Calculated properties

SrH4O3 [Pmc21] was studied in HSE06@PBE, where its computed smallest valence-to-conduction band gap at the same k-point equals 6.279 eV.

Within revPBE, a (11-20) slab of Zn4S3Se [P3m1, No. 156] (film 5.7 angstroms in thickness) is found to have an electron affinity χ of 3.25 eV.

A neutral O vacancy (site 1 of 4) in Mg2CdZnO4 [Pmm2] (32-atom cell, from the pure elements) was studied in r²SCAN+D3(BJ)-ATM, where its energy of formation equals 5.17 eV.

Br incorporated on the Cl sublattice in a sheet of cadmium chloride (1-in-24 replacement) was studied in HSE06, where its computed max. energy gap near EF equals 5.040 eV and its computed E_LUMO − E_HOMO equals 5.040 eV.

Within PBE+D3(BJ), a 2D sheet of SnGeSe4 [C2/m, No. 12] (N = 2 layers) is found to have an electron affinity χ of 5.57 eV.

The (11-20) surface of GaAl2N3 [P-3m1] (8.7 Å film) was studied in PBEsol+D3 (remark: doubtful: it includes the strain energy of another functional's geometry), where its surface energy per unit area equals 3.27 J/m^2.

the cadmium mercury chloride Cd2HgCl6 [C2/m, No. 12] was studied in HSE06@PBE, where its computed smallest valence-to-conduction band gap at the same k-point equals 4.022 eV.

Within r2SCAN, Al6P3SbAs2 [Pm] is found to have a ρ of 3.222 g/cm^3, an average nearest-neighbor distance ⟨dNN⟩ of 2.409 angstrom, a unit-cell parameter a of 6.930 angstrom, a unit cell dimension b of 3.998 angstrom, a cell parameter along the c axis of 9.790 angstrom and a β (conventional cell) of 90.02 deg.

Within WC, a neutral interstitial F atom in zinc-blende SiGe [F-43m, No. 216] (Ge-rich case, periodic cell with 32 atoms) (remark: doubtful: it includes the strain energy of another functional's geometry) is found to have an energy of formation of -1.16 eV.

Within PBE+D3(BJ), a 2D sheet of tantalum molybdenum sulfide TaMoS4 [Pm, No. 6] (1-layer slab) is found to have a formation energy per atom of -0.97 eV per atom.

Within PBE+D3(BJ), a neutral Br interstitial in SbSBr [Pnma] (24-atom cell) is found to have a maximum atomic displacement in the host lattice of 0.890 angstrom.

Within PET-OMat-S (machine-learned potential), the mercury zinc sulfide HgZnS2 [P3m1, No. 156] is found to have a V/N of 23.4 Å³ per atom.

Within MS2, a (0001) slab of Mn-Co compound MnCo2 [P-3m1, No. 164] (film 17.9 angstroms in thickness) (remark: doubtful) is found to have a density of states at the Fermi level of 1.345 states/eV per atom.

the nickel indium bismuth antimonide Ni6In2BiSb [Pmm2, No. 25] was studied in revPBE, where its DOS within ~0.4 eV of EF equals 0.580 states/eV per atom.

MnSb2Se4 [C2/m, No. 12] was studied in LDA, where its maximum site-projected spin moment equals 4.560 Bohr magnetons.

Measurements on NiAs (P63/mmc) find a volume of 14.07 Å³/atom (diffraction). nickeline (nickel arsenide) [P6_3/mmc, No. 194] was studied in LDA, where its V/N equals 13.5 Å³ per atom.

Within HSE06, a 2D sheet of BiSnSbTe4 [R3m, No. 160] (1-layer slab) (remark: doubtful) is found to have an electron affinity χ of 4.31 eV.

Within PBEsol, a sheet of BiSb3SeSTe4 is found to have a mixing enthalpy ΔH_mix with respect to BiSb3Se2Te4 and BiSb3S2Te4 in the same 2D structure of 1.664 meV atom⁻¹.

A neutral missing Si atom (next to 1 Ge and 3 Si) in GeSi7 [P-43m, No. 215] (calculated in a cell of 32 atoms) was studied in PBEsol (remark: doubtful: the moment doesn't fit the electron count, so bands are partly filled on this k-mesh), where its computed E_LUMO − E_HOMO equals 0.000 eV.

The (110) surface of ZnO [F-43m] (6.5 Å film) was studied in PBE+D4 (remark: doubtful: it includes the strain energy of another functional's geometry), where its surface energy per unit area equals 1.12 J/m^2.

Within SCAN, the (100) surface of Ga2PAs [C2/m] (13.1 Å film) is found to have an electron affinity χ of 4.44 eV.

SnZn2SiO6 [R-3, No. 148] was studied in PBEsol, where its formation energy per atom equals -1.86 eV per atom.

A neutral O vacancy (site 2 of 3) in Ti3Se2O4 [C2] (27-atom cell, from the pure elements) was studied in PBE, where its energy of formation equals 5.89 eV.

A (11-20) slab of indium gallium aluminum phosphide In2GaAlP4 [P3m1, No. 156] (film 6.1 angstroms in thickness) was studied in PBE, where its ionization potential equals 5.58 eV.

The (11-20) surface of Ga5N2P2As [R3m] (3.6 Å film) was studied in r2SCAN (remark: doubtful: it includes the strain energy of another functional's geometry), where its surface energy per unit area equals 0.35 J/m^2.

Hf2Se3Te [P-3m1, No. 164] was studied in optB88-vdW, where its DOS within ~0.4 eV of EF equals 0.174 states/eV per atom.

The neutral N self-interstitial in germanium nitride [I-43d, No. 220] (calculated in a cell of 28 atoms) was studied in rSCAN, where its total magnetization of the cell equals 1 Bohr magnetons and its maximum site-projected spin moment equals 0.345 Bohr magnetons.

A (10-10) slab of Ni-Ag compound NiAg [R-3m, No. 166] (film 4.7 angstroms in thickness) was studied in PBEsol, where its workfunction equals 4.84 eV.

N incorporated on the O sublattice in tetragonal hafnium oxide (doped with 25% nitrogen and biaxially strained by +1% in the (001) plane) was studied in PBE, where its total magnetization of the cell equals 1 Bohr magnetons and its maximum site-projected spin moment equals 0.504 Bohr magnetons.

Within MACE-MPA-0 (machine-learned potential), a (110) slab of pyrite palladium diselenide (film 6.7 angstroms in thickness) is found to have a surface energy per unit area of 0.49 J/m^2.

A (110) slab of cesium rubidium iodide Cs2RbI3 [I4/mmm, No. 139] (film 7.5 angstroms in thickness) was studied in PBEsol, where its surface energy per unit area equals 0.08 J/m^2.

Within MACE-MPA-0 (machine-learned potential), InBP2 [P3m1, No. 156] is found to have a Hill shear modulus of 23.44 GPa, a Hill Young's modulus EH of 63.31 GPa, an elastic tensor component C11 of 84.00 GPa, an elastic tensor component C12 of 40.85 GPa, an elastic tensor component C13 of 69.54 GPa and an elastic tensor component C33 of 181.7 GPa.